Simulation summary

- Sc2SrS4 in #97, in the SrAl2S4 lattice: r2SCAN meta-GGA (remark: without LO-TO splitting) maximum zone-center phonon frequency (no LO-TO splitting) 473 cm^-1
- AlIn4As5 in #160: MACE-MPA-0 (machine-learned potential) formation energy from the elements -0.27 eV per atom
- Lu3YSb2Se2 in #8: optPBE-vdW (remark: doubtful: it includes the strain energy of another functional's geometry) formation energy from the elements -1.35 eV per atom
- LiO in #189: HSE06 hybrid DFT computed band-gap energy 4.23 eV; vs experiment: LiO (P63/mmc): optical gap = 3.0 eV (powder, 295 K, UV/Vis diffuse reflectance)
- MgSnSeO6 in P312: DFT-LDA static ε_r 11.2
- PtCuSb2 in P-3m1: DFT (PBEsol) DOS near E_F (about ±0.2 eV) 0.348 states/eV per atom, average electron speed at the Fermi level 7.695 10⁵ m/s, VRH shear modulus G 33.85 GPa, Young's modulus (Voigt–Reuss–Hill average) 92.03 GPa, elastic stiffness constant C11 149.1 GPa, elastic stiffness constant C12 98.75 GPa
- NaMg4SbBi2 in #123: r2SCAN meta-GGA formation energy from the elements -0.42 eV per atom
- Sn2ZrHf3 in #115, -1% equibiaxial strain in (001): r2SCAN meta-GGA DOS near E_F (about ±0.2 eV) 0.643 states/eV per atom, strain energy 2.178 meV per atom, average of the two in-plane principal stresses (tension taken as positive) -1.562 GPa
- Cs4FrHBr4 in #87, [100] axis strained uniaxially by +1.5%: PET-MAD-S 1.6 (machine-learned potential) (remark: without LO-TO splitting) maximum zone-center phonon frequency (no LO-TO splitting) 392 cm^-1
- RhIr2V in #123, -2% equibiaxial strain in (110): optB88-vdW mean atomic volume 13.6 Å3/atom
- Sn5Ge4Si in #44, +0.75% [001]/[100] shear strain: r2SCAN meta-GGA computed band-gap energy 0.00 eV
- AlSc2RhS6 in #148: r2SCAN meta-GGA density ρ 3.619 g/cm3, mean nearest-neighbor separation 2.447 Å, lattice parameter along the a axis 6.294 Å, lattice constant c 16.54 Å, mean separation ⟨d⟩ between aluminum and its 6 closest neighbors 2.443 Å, mean separation ⟨d⟩ between scandium and its 6 closest neighbors 2.563 Å
- CoN in F-43m: optB88-vdW mean atomic volume 9.6 Å3/atom
- MgO in #225, uniaxial [111] strain of +1.5%, laterally clamped: DFT (PBEsol) strain energy 2.232 meV per atom, uniaxial stress σ (positive in tension) 5.148 GPa
- Co6MoTa in #187: r2SCAN meta-GGA basal-plane ρ_e-ph at room temperature 20.09 μΩ-cm, phonon-limited resistivity along the c axis at room temperature 12.82 μΩ-cm, electron-phonon coupling constant λ 0.247, mean free path of electrons at room temperature 7.952 nm
- Hf2ZrTiO8 in Cmm2: PET-OMAD-S (machine-learned potential) mean atomic volume 11.9 Å3/atom